Calculated properties

Crystal  Symmetry  measured  Method  Average volume per atom [Å3/atom]
NbAs  I41md  volume 17.39 Å³/atom (diffraction)  r2SCAN meta-GGA  17.6